DFT-PBE run on P2Se3, sheet, -1% uniaxial strain in its plane, at right angles to a shortest lattice vector finished: calculated band gap = 1.78 eV
DFT-r2SCAN run on Pd4SiGe3 [P21/m], at 9 GPa finished: calculated band gap = 0.00 eV
optB86b-vdW run on ordered Ga0.5Sc0.5N [P4/mmm, no. 123], using the GaAlN2 cell parameters finished: calculated band gap = 0.19 eV
PBE+D3(BJ) run on ZrSSe [P3m1, no. 156] (remark: doubtful: the gap is so narrow that the bands may be crossed or inverted) finished: calculated band gap = 0.09 eV; vs experimental value: ZrSSe (alloy, P-3m1): band gap = 1.32 eV (optical absorption)
HSE06@PBE run on InB7N8 [Cmm2, no. 35], 8 GPa finished: calculated band gap = 3.82 eV
DFT-PBEsol run on Ti3GeS4O [P-6m2, no. 187], using the V3GeS4O cell parameters finished: calculated band gap = 0.00 eV
r2SCAN+D3(BJ) run on titanium(III) oxychloride [Pmmn, no. 59], ε_biax = +1.5% in the (001) plane finished: calculated band gap = 0.00 eV; vs experimental value: unstrained TiOCl (Pmmn): band gap = 1.8 eV
LDA (VWN) run on Ag2CuAl intermetallic [P3m1, no. 156], 2.5 GPa finished: calculated band gap = 0.00 eV
DFT-HSE06 run on BiBa2NbO6 (bismuth barium niobium oxide) [P4/mmm, no. 123], using the YBa2NbO6 cell parameters finished: calculated band gap = 0.00 eV; vs experimental value: BiBa2NbO6 (double perovskite, R-3): band gap = 2.8 eV (film, 300 K, UV-vis-NIR absorption)
DFT-PBEsol run on GaIn3PAs3 [Pm, no. 6], (100) in-plane biaxial strain of +2.4%, no out-of-plane cell relaxation finished: calculated band gap = 0.00 eV
GW (G0W0 from PBE) run on ZrSiC2 [R3m, no. 160] finished: calculated band gap = 1.37 eV
DFT-PBE run on GaTlPAs [Pmm2, no. 25], ε_biax = +0.75% in the (001) plane finished: calculated band gap = 0.00 eV